NaMoBr4 in I41md, #109 / r²SCAN / spin polarisation of a current along its best direction 0.0 % / largest altermagnetic splitting 0.00 eV / mean altermagnetic splitting 0.000 eV / lead of the best altermagnetic order over the best other -0.9 meV per magnetic atom
SrCoF4 in I41/a, double counting: following, kelvin: 600 / PBEsol+DMFT at 600 K / magnetic ions' share of the states at the poorer edge of the gap by DMFT, taken as 0 if there is no gap or a wide band sets it 92 % / mean lasting moment of the Co atoms by DMFT 2.9 μB
UTaN3 in Pnma, #62 / GGA-PBE / calculated band gap 0.00 eV
U4CrSi3 in I4/mcm, #140, nonmagnetic calculation / r²SCAN / formation energy -0.23 eV per atom
CuSiO2F2 in Imma, #74 / HSE / calculated least direct gap 4.61 eV
Ba2ScO3F in I4mm / r²SCAN / density 5.52 g/cm³ / energy above competing phases -15 meV/atom / cohesive energy 6.05 eV/atom
LaYZn2Si2 in I-4m2, #119, nonmagnetic calculation / r²SCAN / shear modulus 61 GPa / Young's modulus 148 GPa
anti-CdI2-type Ti2O in P-3m1 / GGA-PBE / volume 12.3 Å³ per atom
SrN in C2/m, #12 / r2SCAN+rVV10 / density 4.02 g/cm³ / energy above competing phases -29 meV/atom / cohesive energy 4.11 eV/atom
Rb2TcI6 in I4/m, #87 / r2SCAN+rVV10 / bulk modulus 15 GPa
Rb2CrO4 in C2/m, #12 / r²SCAN / formation energy -2.13 eV per atom [measured: Rb2CrO4 (orthorhombic, Pnma): formation enthalpy = -1411 kJ/mol (298 K)]
CsBaCl3 in I4/mcm, #140 / r2SCAN+rVV10 / density 3.20 g/cm³ / energy above competing phases 86 meV/atom / cohesive energy 4.06 eV/atom
AgCrSe2 in Fd-3m, #227 / r²SCAN / calculated least direct gap 0.86 eV [measured: AgCrSe2 (R3m): smallest direct gap = 0.84 eV (film, 100 nm, optical absorption edge)]
Ca5Sn in I4/mcm, #140 / GGA-PBE / density 2.34 g/cm³ / cohesive energy 2.32 eV/atom / states at Fermi level 0.71 per eV per atom
SrCaCu in P-62m / r²SCAN / width of the middle 80% of the filled Cu d states 0.25 eV
Na2P3 in Fmmm / the learned potential PET-MAD, at its own relaxed structure and not DFT's / volume by a learned potential 21.89 Å³ per atom / formation energy by a learned potential -0.429 eV per atom / energy above rivals by a learned potential 20 meV per atom